First-principles data

MgGeO3 (space group #11), uniaxial strain ε = -3% along [010] by HSE06+D3 => calculated Eg^dir 5.532 eV, hole effective mass mh* harmonically averaged over directions 2.908 m_0, strain energy Es 11.28 meV atom⁻¹, uniaxial normal stress (compression negative) -9.780 GPa; vs experimental value: unstrained MgGeO3 (Pbca): optical gap 5.68 eV (polycrystal, 295 K, diffuse reflectance)
Be2Zn3S5 (space group #160) by mTASK => calculated Eg^dir 4.761 eV
akimotoite (MgSiO3) (space group R-3) by PBEsol => 50th-percentile optical transition energy 12.82 eV
HfTaS2Se2, free-standing 2D crystal, both in-plane lattice constants changed by +4.8% by LDA => workfunction 5.24 eV
CoAgCu3 (space group #160), under biaxial strain of -3% in the (0001) plane, other dimensions fixed by MACE-MPA-0 (machine-learned potential) => strain energy Es 26.52 meV atom⁻¹, mean in-plane stress σ∥ (positive = tensile) -11.81 GPa
Cd2Zn5Te7 (space group #160), +1% (0001) biaxial strain by PET-OMAD-S (machine-learned potential) => atomic volume 30.1 A^3/atom
Ru8Cu (space group #139) by PET-OMat-S (machine-learned potential) => enthalpy of formation 0.16 eV/atom
CaAgSe2 (space group #123) by TPSS => mean density of states in a window of roughly ±0.2 eV centred on EF 0.386 states/eV per atom, avg. Fermi velocity vF 5.991 10⁵ m/s
Pb2Zn5S7 (space group R3m) by HISS => calculated bandgap 0.79 eV
LiZrRhSi (space group F-43m) by LDA => GH 80.56 GPa, Young's modulus E in the Hill approximation 208.3 GPa, elastic stiffness c11 233.1 GPa, elastic stiffness c12 134.6 GPa, elastic stiffness c44 112.0 GPa
VNi2Ge (space group #139) by PET-OMat-S (machine-learned potential) => wavenumber of the lowest-lying optical phonon at the Brillouin zone centre (negative if imaginary) 157.5 cm-1
TaCo2 (space group #227), +1.5% (001) biaxial strain by r²SCAN (remark: doubtful) => atomic volume 13.0 A^3/atom; vs experimental value: unstrained TaCo2 (Fd-3m): volume 12.59 Å³/atom (diffraction)
Bi3GaS3Te3 (space group #6) by r²SCANh => lowest photon energy hν with α ≥ 10 μm⁻¹ 2.184 eV, reflectance (589 nm) 42.04 %, 589 nm refractive index 4.660, absorption index k at 589 nm 0.354, 193 nm refractive index 0.930, absorption index k at 193 nm 1.890
Ba2LaNbO6 (space group #225) by TM => atomic volume 16.4 A^3/atom; vs experimental value: Ba2LaNbO6 (C2/m): volume 15.61 Å³/atom (300 K, diffraction)
TaOF2 (space group #123) by HSE06 => mean density of states in a window of roughly ±0.2 eV centred on EF 0.292 states/eV per atom, avg. Fermi velocity vF 7.093 10⁵ m/s
Au5Ag (space group P-62m) by PBEsol => bulk modulus 163 GPa
AgCu2Sn4 (space group #166) by PBEsol => enthalpy of formation -0.03 eV/atom
Ba2SrCaP2O (space group Cmme) by SevenNet-0 (machine-learned potential) => atomic volume 27.3 A^3/atom
SnTeSe4 (space group #12) by LDA (remark: doubtful: it relaxed to a cell whose proportions differ from the given one's by over 8%) => enthalpy of formation -0.19 eV/atom
double perovskite Ba2MgMoO6 by MACE-MPA-0 (machine-learned potential) => atomic volume 13.8 A^3/atom
MgSc4Co5 (space group P4/mmm), on the lattice of MgV4Co5 by LAK (remark: doubtful) => mean density of states in a window of roughly ±0.2 eV centred on EF 0.259 states/eV per atom
MgS (space group #186), P63mc symmetry prior to optimization by SCAN0 => calculated bandgap 5.67 eV
Mg2GeS4 (space group #164) by HSE06 => calculated bandgap 2.85 eV
InScZnO4 (space group R3m), +1% biaxial strain in the (0001) plane by WC => hole effective mass mh* harmonically averaged over directions 0.695 m_0, strain energy Es 2.379 meV atom⁻¹, mean in-plane stress σ∥ (positive = tensile) 3.003 GPa